Volume, by material and method

γ-eucryptite (LiAlSiO4) (Pc)
- measured: 11.67 Å³/atom (diffraction)
- calculated, DFT-r2SCAN: 11.51 Å³/atom

UGa3 (Pm-3m)
- measured: 19.16 Å³/atom (diffraction)
- calculated, DFT (LDA): 17.96 Å³/atom
- calculated, DFT-HSE06: 19.41 Å³/atom
- calculated, MACE-MPA-0 (machine-learned potential): 19.7 Å³/atom
- calculated, DFT-PBEsol: 18.51 Å³/atom
- calculated, HISS: 19.42 Å³/atom
- calculated, DFT-r2SCAN: 19.27 Å³/atom

Th(SO4)2·9H2O (P21/m)
- measured: 9.27 Å³/atom (298 K, diffraction)
- calculated, r2SCAN+rVV10: 9 Å³/atom

C5H4CuN3O (Pnma)
- measured: 11.05 Å³/atom (295 K, diffraction)
- calculated, r2SCAN+rVV10: 10.42 Å³/atom

Nb3Au2 (I4/mmm)
- measured: 17.34 Å³/atom (diffraction)
- calculated, DFT-PBEsol: 17.25 Å³/atom
- calculated, DFT-PBE: 17.93 Å³/atom
- calculated, DFT-r2SCAN: 17.69 Å³/atom
- calculated, DFT (LDA): 17.08 Å³/atom
- calculated, BLYP: 18.8 Å³/atom
- calculated, r2SCAN+rVV10: 17.5 Å³/atom
- calculated, DFT-HSE06: 17.53 Å³/atom
- calculated, PET-OMAD-S (machine-learned potential): 17.24 Å³/atom

Sr(VO)2(PO4)2·4H2O (Cc)
- measured: 9.52 Å³/atom (diffraction)
- calculated, r2SCAN+U: 9.46 Å³/atom

C4H2O4Pb (P21/c)
- measured: 12.17 Å³/atom (293 K, diffraction)
- calculated, r2SCAN+rVV10: 11.6 Å³/atom

Co2NbSn (Fm-3m)
- measured: 14.56 Å³/atom (diffraction)
- calculated, DFT (LDA): 13.67 Å³/atom
- calculated, vdW-DF-cx: 14.38 Å³/atom
- calculated, r2SCAN+rVV10: 14.48 Å³/atom
- calculated, DFT-PBEsol: 14.08 Å³/atom
- calculated, DFT-r2SCAN: 14.61 Å³/atom
- calculated, MACE-MPA-0 (machine-learned potential): 14.46 Å³/atom
- calculated, HISS: 14.65 Å³/atom
- calculated, DFT-HSE06: 14.7 Å³/atom

C6I2F4 (P21/c)
- measured: 17.39 Å³/atom (180 K, diffraction)
- calculated, r2SCAN+D3(BJ)-ATM: 17.75 Å³/atom
- calculated, r2SCAN+rVV10: 16.55 Å³/atom
- calculated, HSE06+D3: 18.69 Å³/atom
- calculated, PET-MAD-S 1.6+D3(BJ) (machine-learned potential): 17.75 Å³/atom
- calculated, PET-OMat-S+D3(BJ) (machine-learned potential): 17.92 Å³/atom
- calculated, rVV10: 17.2 Å³/atom
- calculated, r2SCAN+D3(BJ): 17.62 Å³/atom

C6H22CuN4O8 (P-1)
- measured: 7.93 Å³/atom (180 K, diffraction)
- calculated, r2SCAN+rVV10: 7.48 Å³/atom

CoU2F10·8H2O (P21/c)
- measured: 9.38 Å³/atom (294 K, diffraction)
- calculated, r2SCAN+U+rVV10: 9.05 Å³/atom

NdCuS2 (P21/c)
- measured: 19.83 Å³/atom (diffraction)
- calculated, DFT-PBE: 20.13 Å³/atom
- calculated, DFT-HSE06: 19.99 Å³/atom
- calculated, DFT-r2SCAN: 19.93 Å³/atom
- calculated, r2SCAN+rVV10: 19.64 Å³/atom